## BaSrFe2O6 (P4/mmm), +6.75% shear strain between [001] and [100]
DFT-HSE06 results
largest spin moment on one atom: 3.744 μB

## La₂FeO₄ (No. 139)
DFT-HSE06 results
largest spin moment on one atom: 3.518 μB

## LiUO₃ (No. 167)
PBEsol+SOC results
largest spin moment on one atom: 0.782 μB
largest orbital moment on one atom, in size: 1.046 μB

## BaLaFeAsO₆ (No. 8)
DFT-HSE06 results
largest spin moment on one atom: 3.658 μB

## delafossite CuFeO₂ (No. 166)
SCAN results
largest spin moment on one atom: 4.116 μB
expt.: ordered moment 4.4 μB (delafosite, for Fe)

## Mg₂CrTaN₄ (No. 10), uniaxial strain ∥ [100]: +1.5%, transverse dimensions constant
DFT-r2SCAN results
largest spin moment on one atom: 2.748 μB
energy relative to the unstrained cell: 2.999 meV/atom
uniaxial stress, positive in tension: 6.672 GPa

## BaVCl6 (R-3)
DFT-PBEsol results
largest spin moment on one atom: 1.032 μB

## Sc₂MnCdC (No. 123), same cell size and shape as Sc₂MnAuC
PBEsol+SOC results
largest spin moment on one atom: 0.099 μB
largest orbital moment on one atom, in size: 0.002 μB

## wolframite-type NiWO₄, ε_biax = +1% in the (010) plane
DFT-HSE06 results
largest spin moment on one atom: 1.734 μB
median energy of the optical transitions: 7.998 eV
expt.: unstrained NiWO4 (P2/c): ordered moment 2.25 μB (single crystal, for Ni, single-crystal neutron diffraction)

## MgVF₆ (No. 12), (100) biaxial strain, ε∥ = +2%, ε⊥ = 0
DFT-HSE06 results
remark: doubtful
largest spin moment on one atom: 0.823 μB
energy relative to the unstrained cell: 2.369 meV/atom
mean in-plane stress, positive in tension: 1.471 GPa

## MnBi₂S₄ (No. 12), AFM, alternating (001) planes
DFT-r2SCAN results
largest spin moment on one atom: 4.417 μB
energy relative to the ferromagnetic start: -1.81 meV per Mn atom

## CsCr₅Se₈ (No. 12)
TASK results
largest spin moment on one atom: 3.497 μB

## MnSe (No. 164)
LDA (VWN) results
largest spin moment on one atom: 3.890 μB

## Sr₂RuFeS₆ (No. 12)
HSE12 results
largest spin moment on one atom: 3.864 μB

## Cr₂Co₃ (No. 139)
DFT-r2SCAN results
remark: doubtful
largest spin moment on one atom: 1.628 μB

## Rb2CoF6 (Fm-3m), -1.2% uniaxial strain along [001]
DFT-HSE06 results
largest spin moment on one atom: 1.010 μB

## BaCaMnCoO5 (I4/mmm), +1% uniaxial strain along [001]
DFT-HSE06 results
largest spin moment on one atom: 3.492 μB

## Cs2KCrBrCl5 (I4mm)
BEEF-vdW results
largest spin moment on one atom: 2.927 μB

## Ca₂MnO₃ (No. 71)
r2SCAN+rVV10 results
largest spin moment on one atom: 4.491 μB

## NaMoIn2F6 (P4/mmm), P4/mmm order with 33% unlike pairs
DFT-HSE06 results
largest spin moment on one atom: 2.614 μB
energy relative to the Fm-3m order: 68.85 meV/atom

## SrMnIn₃ (No. 221), uniaxial strain ε = +1% along [001]
r2SCAN+rVV10 results
largest spin moment on one atom: 3.221 μB

## ScCr₂AlO₆ (No. 146), uniaxial strain ε = -0.8% along [0001]
MGGAC results
largest spin moment on one atom: 2.869 μB

## NaBaVF₆ (No. 149)
r2SCAN+SOC results
largest spin moment on one atom: 1.858 μB
largest orbital moment on one atom, in size: 0.026 μB

## CsNiIrCl₆ (No. 149)
HLE17 results
largest spin moment on one atom: 1.484 μB